Calculated properties

We ran PBEsol on Na₂CdCl₄ in #65 (lattice fixed to that of Na₂CdBr₄) and found that its calculated min. direct gap is 3.781 eV.

We ran LDA on BeZn₃S₄ in #215 (remark: doubtful: it includes the strain energy of another functional's geometry) and found that its formation enthalpy is -0.95 eV per atom.

We ran optPBE-vdW on ZnPb₂SnTe₄ in #10 and found that its V/N is 32.4 Å³/atom.

We ran r²SCAN on Li₃NbSeTe₃ in #160 and found that its lowest zone-center optical phonon frequency (negative if imaginary) is -80.95 cm⁻¹.

We ran r2SCAN+SOC on BaAlZn₂Ga₂ in #164 and found that its V/N is 21.4 Å³/atom.

When LaZnGa in #46 (lattice fixed to that of LaZnAl) is calculated with HSE06, the calculated Eg is 0.00 eV.

When LuTiNO2 in I212121 (on the lattice of LaTiNO2) is calculated with r²SCAN (remark: without LO-TO splitting), the highest phonon wavenumber at q = 0 (without LO–TO splitting) is 782 cm⁻¹.

When YTi3 in Cmcm is calculated with HSE12s, the calculated Eg is 0.00 eV.

We ran HSE06 on Ni₉GaGe₂ in #164 and found that its magnetic moment per atom is 0.42 μB per atom.

We ran M06-SX on LuScV₂O₈ in #119 and found that its calculated Eg is 5.04 eV.

When CrB-type molybdenum monoboride (-0.8% isotropic strain within the (001) plane) is calculated with PBEsol, the lowest zone-center optical phonon frequency (negative if imaginary) is 215.6 cm⁻¹.

We ran PBEsol on Rb5CuSb2 in R-3m and found that its V/N is 38.7 Å³/atom.

We ran r2SCAN+rVV10 on Sr₂HgI₄ in #166 (lattice fixed to that of Ca₂HgI₄) and found that its ⟨dNN⟩ is 3.298 Å and its mean bond length between the Sr site and its 6 nearest neighbours is 3.218 Å.

We ran r²SCAN on La₆Al₃Ga₂Ge in #5 and found that its D(E) averaged from about 0.4 eV below to about 0.4 eV above EF is 0.879 states/eV per atom and its maximum zone-centre vibrational frequency of the computational cell is 269.7 cm⁻¹.

We ran PBEsol on NiPd₄Al₅ in #123 and found that its formation enthalpy is -0.84 eV per atom.

We ran PBEsol on TaRuAl in I4mm and found that its D(E) averaged from about 0.2 eV below to about 0.2 eV above EF is 0.445 states/eV per atom, its average electron speed at the Fermi level is 3.166 10⁵ m/s, its shear modulus (VRH average) is 97.08 GPa, its VRH-averaged elastic modulus E is 251.2 GPa, its elastic stiffness constant C11 is 347.0 GPa and its elastic stiffness constant C12 is 118.7 GPa.

When Sc₂Rh₆B in #225 is calculated with HSE06, the B0 is 219 GPa.

We ran PBEsol on alpha-BIBO and found that its shear modulus (VRH average) is 25.86 GPa, its VRH-averaged elastic modulus E is 65.10 GPa, its Hill-averaged Poisson ratio is 0.259, its polycrystalline P-wave velocity is 4.053 km s⁻¹ and its speed of sound (shear waves, polycrystal) is 2.313 km s⁻¹.

We ran SCAN on NbRuPt₂ in #123 and found that its formation enthalpy is -0.67 eV per atom.

When In4SbP3 in Cm is calculated with PBEsol, the V/N is 27.5 Å³/atom.

We ran r²SCAN on LaNiCuGa in #160 (+3% axial strain in the [11̄00] direction) and found that its lowest zone-center optical phonon frequency (negative if imaginary) is 80.12 cm⁻¹.

When Ta2O5 in Cmmm is calculated with r2SCAN+D3(BJ) (remark: without LO-TO splitting), the highest phonon wavenumber at q = 0 (without LO–TO splitting) is 866 cm⁻¹.

We ran MS0 on CdZn₃S₂Se₂ in #160 (lattice fixed to that of MgZn₃S₂Se₂) and found that its calculated Eg is 1.37 eV.

We ran HSE06 on moncheite (platinum ditelluride) and found that its V/N is 25.2 Å³/atom. In experiments on it, the volume is 24.43 Å³/atom (diffraction).

We ran r2SCAN+rVV10 on CaInAlS4 in Cmcm and found that its effective mass of electrons is 0.29 mₑ.

We ran HSE06 on RuPdP in F-43m and found that its calculated Eg is 0.00 eV.

We ran vdW-DF3-opt1 on NbCdI₄ in #12 and found that its V/N is 33.1 Å³/atom.

We ran PBEsol on Ru₃PdAl₄ in #229 and found that its formation enthalpy is -0.75 eV per atom.

We ran r²SCAN on Cu2ZnHfS2Te2 in Fmm2 (at 4 GPa) and found that its lowest zone-center optical phonon frequency (negative if imaginary) is -27.54 cm⁻¹.

We ran MEAM (force field) on Mn₃Co in #221 and found that its V/N is 11.9 Å³/atom.

When chalcopyrite copper thiogallate is calculated with r²SCAN, the shear modulus (VRH average) is 38.54 GPa, the VRH-averaged elastic modulus E is 100.5 GPa, the elastic stiffness constant C11 is 115.5 GPa, the elastic stiffness constant C12 is 68.43 GPa, the elastic stiffness constant C13 is 70.58 GPa and the elastic stiffness constant C33 is 118.1 GPa.

When RbNaBe₂P₂ in #99 is calculated with MS1, the calculated Eg is 1.28 eV.